Computed values

PtTe2 (P-3m1), +2.25% shear strain between [1-100] and [11-20] by hybrid DFT (HSE06) => computed E$_{gap}$ 0.00 eV; vs experimental value: PtTe2 (layered 1T, P-3m1): band gap = 0.5 eV (monolayer, scanning tunneling spectroscopy)
tetragonal Ta$_3$In (No. 123) by HISS+SOC => elastic stiffness coefficient c$_{13}$ 125.6 GPa, elastic stiffness coefficient c$_{33}$ 261.4 GPa, elastic stiffness coefficient c$_{44}$ 115.0 GPa, Poisson's ratio (Voigt–Reuss–Hill average) 0.282, longitudinal sound speed in the polycrystalline material 4.527 km s⁻¹, v$_t$ (polycrystal) 2.494 km s⁻¹
tetragonal Ir$_2$MgAl (No. 123) by PET-OMat-S (machine-learned potential) => lowest optical phonon frequency at Γ (imaginary shown as negative) 111.2 cm^-1
rhombohedral La$_2$SbTe (No. 160) by LDA (VWN) => density of states N(E) averaged over approximately E$_F$ ± 0.2 eV 0.757 states/eV per atom, avg. Fermi velocity v$_F$ 2.840 10⁵ m/s
As1 Ba2 Cl2 Sb1 Sr2 (P2/m) by DFT (PBEsol) => lowest optical phonon frequency at Γ (imaginary shown as negative) -39.36 cm^-1
Rb2ZrCl2Br4 (C2/m), +2% uniaxial strain along [010] by DFT (PBEsol) => average high-frequency dielectric constant 3.452, direction-averaged n(0) 1.858
monoclinic TlCu$_3$SeS (No. 12) by DFT (PBEsol) (remark: doubtful: the cell and its end members may not have kept one structure) => enthalpy of mixing ΔH$_{mix}$ from the C2/m end members TlCu$_3$Se$_2$ and TlCu$_3$S$_2$ 5.853 meV per atom
trigonal Al$_3$NPSb (No. 156), using the Ga$_3$NPSb cell parameters by DFT (PBEsol) => ħω_p (directional average) 2.912 eV, ab-plane unscreened plasma frequency 3.267 eV, ρ$_{0λ}$ averaged over transport directions 34.03 10⁻¹⁶ Ω m², product of resistivity and electron mean free path in the ab plane 28.67 10⁻¹⁶ Ω m²
Heusler Co$_2$MnSb by PBEsol+DMFT => computed E$_{gap}$ 0.00 eV
CaNiZnAl2 (I4mm) by rVV10+U => cell volume per atom 18.4 A^3/atom
ZrV2B2 (I4/mmm) by DFT (PBEsol) => elastic stiffness coefficient c$_{33}$ 505.2 GPa, elastic stiffness coefficient c$_{44}$ 172.7 GPa, ħω_p (directional average) 4.942 eV, ab-plane unscreened plasma frequency 5.131 eV, c-axis Drude plasma frequency 4.540 eV, ρ$_{0λ}$ averaged over transport directions 9.987 10⁻¹⁶ Ω m²
rhombohedral LaNiCu$_2$ (No. 160) by HSEsol => lowest optical phonon frequency at Γ (imaginary shown as negative) 61.37 cm^-1